Simulation summary

C54 TiSi2 (Fddd) (-2.4% uniaxial deformation along [100]) was studied in HSEsol, where its average volume per atom equals 13 Å3/atom. As measured, unstrained TiSi2 (Fddd) has a volume of 14.14 Å³/atom (diffraction).
Within r2SCAN, Sr2AlTaO6 (R-3) (in the Ca2AlTaO6 lattice) (remark: without LO-TO splitting) is found to have a highest phonon wavenumber at q = 0 (without LO–TO splitting) of 938 cm⁻¹.
Within LDA, Sn4SSeTe2 (R-3m) is found to have a bulk elastic modulus of 55 GPa.
AlBiO3 (C2/m) (under biaxial strain of +1% in the (001) plane) was studied in r²SCAN+D4, where its average volume per atom equals 12 Å3/atom.
Within PBEsol, Au2CdSnS4 (I-42m) is found to have a softest optical mode frequency at q = 0 (negative if unstable) of -29.27 cm⁻¹.
In2B4As3Sb3 (P3m1) was studied in PBEsol, where its elastic-constant Debye temperature TD equals 323.1 K.
Within rSCAN, Mg2Pb3S3Se2 (R-3m) is found to have a calculated VBM–CBM gap of 0.9 eV.
Zn4NiAu (P4/mmm) was studied in MACE-MPA-0 (machine-learned potential), where its average volume per atom equals 14 Å3/atom.